Calculated properties

## rock-salt vanadium(II) oxide (Fm-3m)
BEEF-vdW results
ΔE<sub>f</sub>: -1.73 eV atom⁻¹
experimental value: formation enthalpy -431.8 kJ/mol (face-centred cubic, 298 K)

## fluorite cadmium difluoride (Fm-3m)
PBE+D3 results
TO phonon frequency at Γ: 206 cm-1
experimental value: zone-centre TO phonon 206 cm⁻¹ (fluorite, 298 K)

## AgIO3 (Pca21)
DFT (PBE) results
ΔE<sub>f</sub>: -0.26 eV atom⁻¹
experimental value: formation enthalpy -40.9 kcal/mol, or -0.355 eV/atom (298 K)

## Cs<sub>2</sub>W<sub>3</sub>O<sub>9</sub>(TeO<sub>3</sub>) (P6<sub>3</sub>)
PBE0 results
bulk elastic modulus: 51 GPa

## gamma′-trinickel aluminide
PBE0 results
local spin moment on Ni: 0.57 μ_B
experimental value: ordered moment 0.075 μB (cubic Cu3Au type (L1_2), for Ni, magnetisation)

## Ni<sub>2</sub>ZrAl (Fm-3m)
PBE0 results
local spin moment on Ni: 0.00 μ_B

## Pb7Bi4Se13 (C2/m)
vdW-DF2 results
a-axis lattice constant: 14.782 Å
unit cell dimension b: 4.422 Å
cell parameter along the c axis: 24.709 Å
angle β between lattice vectors a and c: 96.95 °
experimental value: a = 13.991, b = 4.262, c = 23.432 Å (300 K, on the paper's own axes)

## Cs<sub>3</sub>Bi<sub>2</sub>I<sub>6</sub>Cl<sub>3</sub> (P-3m1)
r2SCAN meta-GGA results
cell volume per atom: 43.5 A^3/atom

## orthorhombic disilver sulfate (Fddd)
rev-vdW-DF2 results
calculated electronic band gap: 1.11 eV
experimental value: band gap 3.86 eV (orthorhombic, powder, 300 K, UV-vis-NIR diffuse reflectance)

## dicadmium stannate (Pbam), using the r²SCAN-relaxed structure
G₀W₀@r²SCAN results
calculated E<sub>g</sub> (direct): 2.25 eV

## alpha-bismuth iron oxide
PBE0 results
calculated E<sub>g</sub> (direct): 4.32 eV

## β-carborundum, using the r²SCAN-relaxed structure
HSE06 hybrid DFT results
remark: on the structure from r²SCAN, of the electrons alone, at long wavelengths
refractive index (RI): 2.53
linear birefringence: 0.000
experimental value: refractive index 2.55 (3C); SiC (phase not stated): size of the birefringence 0.043 (single crystal, at 589 nm)